Calculated properties

r2SCAN+D3 predicts that triclinic Ag2KSbS3 (No. 2) has a volume of 24.2 Å³ per atom. In the lab, it shows a volume of 24.70 Å³/atom (293 K, diffraction). HSEsol gives hexagonal Ta3Ba4LiO12 (No. 186) a lattice constant a of 5.739 Å and a lattice constant c of 18.957 Å. As measured, it has a = 5.802, c = 19.085 Å (8H perovskite). LAK predicts that rhombohedral CrF3 (No. 167) has a volume of 11.7 Å³ per atom. r2SCAN with independent particles and HSE06's gap, where absorption reaches 1 per μm predicts that Ag7PbP3S12 (P21/c) (on the r2SCAN structure) has a theoretical optical gap of 2.95 eV. Measurements on Ag7PbP3S12 (monoclinic) find a band gap of 2.09 eV. HSEsol predicts that rock-salt RbCl (Fm-3m) has an elastic constant C33 of 40.2 GPa, an elastic constant C44 of 5.2 GPa and an elastic constant C66 of 5.2 GPa. As measured, RbCl (Fm-3m) has a C44 of 4.71 GPa (single crystal, 259 K). PBE0 gives orthorhombic Rb4GeP4Se12 (No. 29) (on the r2SCAN+rVV10 structure) a theoretical band gap of 2.94 eV. When Rb4GeP4Se12 (orthorhombic) is measured, the band gap is 2.0 eV. PBE0 gives monoclinic GdK3F6 (No. 14) a volume of 19.4 Å³ per atom. revPBE+D3 gives SnNb2C MAX phase (No. 194) an energy of formation of -0.50 eV per atom. HSEsol predicts that CsTmZnTe3 (Cmcm) has a volume of 34.7 Å³ per atom. When it is measured, the volume is 34.86 Å³/atom (153 K, diffraction). B3LYP gives orthorhombic CuRb2Cl4 (No. 64) a lattice constant a of 15.758 Å, a lattice constant b of 7.495 Å and a lattice constant c of 7.495 Å. When it is measured, a = 15.534, b = 7.197, c = 7.187 Å (diffraction, on the paper's own axes). PET-OMat (a learned potential that was trained on PBE), at its own relaxed structure and not DFT's gives rock-salt BaS a volume of 33.6 Å³ per atom. As measured, it has a volume of 32.58 Å³/atom (diffraction). r2SCAN+D3 gives B2 FeTi an elastic constant C33 of 439 GPa, an elastic constant C44 of 96.3 GPa and an elastic constant C66 of 96.3 GPa. In experiments on it, the C44 is 74.9 GPa (B2 (CsCl type), ultrasonic resonance and velocity). revTPSS predicts that ilmenite-type TiMgO3 (remark: without LO-TO splitting) has a top optical phonon of 698 cm⁻¹. In the lab, it shows a highest zone-centre phonon of 714 cm⁻¹ (powder, 293 K, Raman spectroscopy). PBE0 predicts that rubidium-intercalated graphite (RbC8) has a Debye temperature of 763 K. In the lab, RbC8 (Fddd) shows a Debye temperature of 361.9 K (calorimetric, low-temperature calorimetry). PBE gives hexagonal Mn5Si3 (No. 193) a lattice constant c of 4.641 Å. Measurements on it find a = 6.912, c = 4.81 Å (hexagonal). rev-vdW-DF2 gives beta′-ZnCu an energy of formation of -0.09 eV per atom. As measured, it has a formation enthalpy of -24.1 kJ/mol (ordered). HSEsol gives scheelite-type MoBaO4 (No. 88) an energy of formation of -2.61 eV per atom. In experiments on MoBaO4 (I41/a), the formation enthalpy is -373.8 kcal/mol (298 K). HSEsol gives CuAs2O4 (P42/mbc) an energy of formation of -1.13 eV per atom. r2SCANh predicts that C15 Fe2Gd has a volume of 17.5 Å³ per atom. r2SCANh gives tetragonal La3Si2 (No. 127) a volume of 28.4 Å³ per atom. vdW-DF3-opt2 predicts that HoMnO3 (P63cm) has an energy of formation of -2.89 eV per atom. SCAN gives hexagonal Ga2Y (No. 191) a volume of 20.6 Å³ per atom. In experiments on Ga2Y (P6/mmm), the volume is 21.10 Å³/atom (diffraction). PBE+D3 gives orthorhombic ZnEr2BaO5 (No. 62) an energy of formation of -2.99 eV per atom. r2SCAN0 predicts that MgO (remark: without LO-TO splitting) has a top optical phonon of 414 cm⁻¹. In the lab, it shows a highest zone-centre phonon of 396.5 cm⁻¹ (rocksalt, single crystal, 295 K, infrared reflectance). PBEsol predicts that hexagonal Pb3Y5 (No. 193) has a lattice constant a of 8.952 Å and a lattice constant c of 6.549 Å. AM05 gives delafossite CoPdO2 (R-3m) a bulk modulus of 228 GPa. As measured, CoPdO2 (R-3m) has a bulk modulus of 224 GPa (3-layer polytype, powder, high-pressure XRD to 10 GPa). revPBE predicts that LuFe2O4 (R-3m) has an energy of formation of -1.88 eV per atom. PBE predicts that wurtzite-stannite CdCu2GeS4 has an energy of formation of -0.41 eV per atom. RPA gives Al2CuO4 spinel (on the r2SCAN structure) a cohesive energy of 5.38 eV per atom. PBE+D3 gives cubic ZnS a TO phonon at Γ of 278 cm⁻¹. In the lab, ZnS (F-43m) shows a zone-centre TO phonon of 274 cm⁻¹ (cubic, 300 K). MS2 predicts that GaV4S8 (F-43m) has a lattice constant a of 9.833 Å. In the lab, GaV4S8 (F-43m) shows a = 9.661 Å (300 K, X-ray powder diffraction). optB88-vdW gives RbCu2VS4 (Ama2) a theoretical least direct gap of 1.20 eV. In experiments on RbCu2VS4 (Ama2), the band gap is 1.45 eV (optical measurement).